First-principles data

When the wurtzite MgTe(11-20) surface (4.6 Å film) is calculated with DFT (r2SCAN), the ionization potential (IP) is 6.3 eV.

We ran GFN1-xTB (tight binding) on zinc-blende SiGe in F-43m and found that its volume is 23 A^3/atom.

When R8 Ge in R-3 is calculated with PET-MAD-S 1.6 (machine-learned potential), the volume is 21 A^3/atom. Experimentally, Ge (Fd-3m) has a volume of 22.63 Å³/atom (298 K, diffraction).

We ran SCAN on the ordered Sn0.5Ge0.5O2(010) surface in Cmmm (10.0 Å film) (remark: doubtful: it includes the strain energy of another functional's geometry) and found that its specific surface energy is 1.4 J m-2.

When an ultrathin sheet of SnSSe in Cm (1 layer) is calculated with DFT-LDA (remark: doubtful), the ionization potential (IP) is 6.2 eV.

We ran DFT (PBE) on titanium vanadium silicide (TiVSi4) in Amm2 and found that its electronic DOS in a window of about ±0.2 eV centered on the Fermi energy is 0.492 states/eV per atom.

We ran DFT (PBE) on the (110) surface of β-Cu2P2O7 in C2/m (15.6 Å film) and found that its WF is 6.5 eV.

When the Ga_Co defect (6-fold site) in cobalt pentlandite (Co9S8) (1 in 18) is calculated with DFT (PBEsol), the electronic DOS in a window of about ±0.4 eV centered on the Fermi energy is 0.539 states/eV per atom.

When LaSbO4 in Pbcn is calculated with DFT (PBEsol), the calculated direct band gap is 3.103 eV.

We ran AM05 on the L10 FePd(110) surface (9.6 Å film) (remark: doubtful: it includes the strain energy of another functional's geometry) and found that its specific surface energy is 2.2 J m-2.

We ran DFT (PBEsol) on the (10-10) face of yttrium fluoride (YF3) in P-3m1 (17.0 Å film) and found that its specific surface energy is 0.4 J m-2.

When wurtzite AlN in P63mc is calculated with DFT-LDA, the volume is 10 A^3/atom. In the lab, it shows a volume of 10.43 Å³/atom (diffraction).

We ran DFT (PBEsol) on InAlP2 in Pmn21 and found that its volume is 23 A^3/atom.

When the antifluorite Mg2Sn(111) surface (15.7 Å film) is calculated with DFT (PBE), the mean nearest-neighbour distance is 2.903 Å, the extent of the slab's atomic coordinates along the surface normal is 13.20 Å and the minimum atomic pair distance r_min is 2.840 Å.

We ran DFT (PBE) on potassium zinc antimonide (KZnSb) in P-6m2 and found that its lattice constant a is 4.566 Å, its cell length c is 5.438 Å, its density ρ is 3.827 g/cm^3, its mean nearest-neighbour distance is 3.020 Å and its average distance from Zn to its 3 nearest neighbors is 2.636 Å.

When the S_Sn^{0} defect (site 4 of 4) in Pb2Sn4S3Se3 in Pm (24-atom cell, from the pure elements) is calculated with MS2 (remark: doubtful: it includes the strain energy of another functional's geometry), the formation energy is 2.1 eV.

When the Ba_K defect (6-fold site) in Rb2K2OBr2 in Imm2 (25% Ba) is calculated with DFT (PBE) (remark: doubtful), the cell length c is 17.68 Å, the average nearest-neighbor distance at the doped site is 2.296 Å and the change in cell volume per atom is 4.072 %.

We ran DFT (PBE) on ordered Sc0.5Ga0.5N in C2/m and found that its orientationally averaged electronic relative permittivity ε_r,∞ is 9.768 and its zero-frequency electronic refractive index (directional average) is 3.125.

We ran rev-vdW-DF2 on GeBiSbTe4 in R3m and found that its volume is 32 A^3/atom.

We ran r2SCAN+rVV10 on hafnium zirconium tantalum nitride (Hf2ZrTa3N6) in P3m1 and found that its electronic DOS in a window of about ±0.4 eV centered on the Fermi energy is 0.284 states/eV per atom.

When the (11-20) surface of HfZrNi2Sn2 in R3m (8.7 Å film) is calculated with DFT (PBE), the specific surface energy is 1.9 J m-2.

When the Sn_Al defect (next to 1 Al and 3 S) in ordered AlSe0.5S0.5 in P-6m2 (1 in 16) is calculated with PET-OMat-S (machine-learned potential) (remark: doubtful: it includes the strain energy of another functional's geometry), the substitution energy E_sub is 1.5 eV.

We ran DFT (PBEsol) on the (11-20) surface of Pb2STe in P3m1 (6.5 Å film) and found that its calculated VBM–CBM gap is 0.5 eV.

When an ultrathin sheet of niobium tungsten sulfide (NbWS4) in Cm (2 layers) is calculated with PBE+D3(BJ), the mean nearest-neighbour distance is 2.419 Å, the thickness d from the bottommost to the topmost atom is 9.069 Å and the mean spacing of neighbouring layers is 5.912 Å.

When Hf2SSe2Te in Pm is calculated with rev-vdW-DF2 (remark: doubtful), the electronic DOS in a window of about ±0.2 eV centered on the Fermi energy is 0.087 states/eV per atom.

When the N_i^{0} defect in rock-salt HfN (32-atom cell, N-rich) is calculated with PET-OMAD-S (machine-learned potential), the formation energy is 3.2 eV.

When IrCu2 intermetallic in P-3m1 (under -1.5% of biaxial strain in the (0001) plane ({111} on the underlying cubic axes)) is calculated with vdW-DF2, the electronic DOS in a window of about ±0.4 eV centered on the Fermi energy is 0.646 states/eV per atom.

We ran DFT (PBE) on the Va_Y^{0} defect in lanthanum yttrium aluminum oxide (LaYAl2O6) in R32 (40-atom cell) and found that its total spin moment m_s of the cell is 2.997 Bohr magnetons and its largest on-site spin moment is 0.269 Bohr magnetons.

We ran DFT (PBE) on the (110) face of FeNi2 intermetallic in I4/mmm (8.9 Å film) and found that its electronic DOS in a window of about ±0.2 eV centered on the Fermi energy is 0.952 states/eV per atom and its largest on-site spin moment is 3.002 Bohr magnetons.

When Co2Al5 intermetallic in C2/m is calculated with DFT-LDA, the lattice constant a is 11.65 Å, the lattice constant b is 2.667 Å, the cell length c is 6.222 Å, the density ρ is 4.551 g/cm^3, the mean nearest-neighbour distance is 2.451 Å and the interaxial angle β in the conventional cell is 107.3 °. As measured, Co2Al5 (P63/mmc) has a density of 4.329 g/cm³ (X-ray).

When Ca6As3BrCl2 in P31m is calculated with DFT-LDA, the CBM effective mass is 0.29 m₀.

We ran DFT (PBE) on the Va_Mg^{0} defect in magnesium aluminum oxide (MgAl2O4) in Imma (28-atom cell) and found that its largest on-site spin moment is 0.366 Bohr magnetons.